First-principles data

PBEsol run on ordered Si0.1Ge0.9 in I-4m2, uniaxially strained by -1.6% along [110] (remark: doubtful: the gap is so narrow that the bands may be crossed or inverted) finished: calculated energy gap = 0.14 eV
LAK run on TiW3 in Immm finished: near-Fermi-level density of states (DOS, window half-width ≈ 0.2 eV) = 0.725 states/eV per atom, average vF = 4.347 10⁵ m/s
r2SCAN run on Ir6PbGe5 in R32 finished: V/N = 16.4 Å^3/atom
PBEsol+SOC run on SnGeSi4 in P3m1, uniaxially strained by +0.8% along [0001] finished: calculated energy gap = 0.00 eV
mBJ run on ordered GaP0.8Sb0.2 in I-4m2 finished: calculated minimum direct energy gap = 1.471 eV
BEEF-vdW run on L12 Cu3Al finished: V/N = 12.8 Å^3/atom
rVV10 run on TiSn3Te7S in Pm finished: bulk modulus B0 = 27 GPa
HISS run on delafossite copper gallium oxide in R-3m finished: calculated energy gap = 3.46 eV [experiment: band gap 2.55 eV (powder, optical absorption)]
PBEsol run on Pd2ZnAl in Fm-3m finished: V/N = 13.9 Å^3/atom
r2SCAN+rVV10 run on MoVTe4 in P-6m2, uniaxially strained by -3% along [1-100] finished: mean ε_trans = 0.752 %
HSE06 run on BaAu2P4 in Fddd, under biaxial strain of -1% in the (010) plane finished: calculated minimum direct energy gap = 1.184 eV, strain-induced change in total energy = 0.760 meV/atom, average of the two in-plane principal stresses (tension taken as positive) = -0.521 GPa
SG4 run on TaMoN2 in P321 finished: E_form = -0.81 eV/atom
HSEsol run on Rb2NaInI2Cl2 in P2/m finished: effective mass of electrons = 0.60 m_e
r2SCAN run on Cd2ZnSe3 in Cc (remark: doubtful) finished: average electronic part of the relative permittivity = 6.553, n∞ (orientational average) = 2.560
MACE-MPA-0 (machine-learned potential) run on NaIrS2 in R-3m finished: E_form = -0.51 eV/atom
r2SCAN run on K2Cd2SnTe4 in C2/m (remark: doubtful) finished: hole conductivity effective mass (directional harmonic mean) = 0.625 m_e
PBEsol run on ScCu2GaO4 in P-3m1, P = 4 GPa (remark: without LO-TO splitting) finished: highest Γ-point phonon frequency = 766 cm^-1
HSE06 run on Li4HfS4 in I-42m (remark: without LO-TO splitting) finished: highest Γ-point phonon frequency = 447 cm^-1
PET-OMAD-S+D3(BJ) (machine-learned potential) run on epsilon-indium monoselenide finished: minimum optical phonon frequency ω_min at the Γ point (imaginary modes negative) = 24.09 cm^-1
N12 run on SrMg2H6 in P4/mmm finished: θD^el = 509.6 K
PBEsol run on LaGaSe2 in P21 finished: hole conductivity effective mass (directional harmonic mean) = 0.435 m_e, Hill shear modulus = 37.27 GPa, E_Hill = 92.11 GPa, Hill-averaged Poisson ratio = 0.236, longitudinal sound velocity vl (polycrystalline) = 4.119 km s⁻¹
PBEsol+DMFT run on Hf2Nb2CN3 in Pmmm finished: calculated energy gap = 0.00 eV
PET-OMAD-S (machine-learned potential) run on marcasite FeS2 in Pnnm, at 4 GPa finished: bulk modulus B0 = 176 GPa [experiment: FeS2 (Pnnm): bulk modulus 146.5 GPa (powder, high-pressure X-ray diffraction)]
vdW-DF2 run on Li3NbO4 (lithium orthoniobate) in I4/mmm, under biaxial strain of -1.5% in the (110) plane finished: strain-induced change in total energy = 2.858 meV/atom, average of the two in-plane principal stresses (tension taken as positive) = -3.182 GPa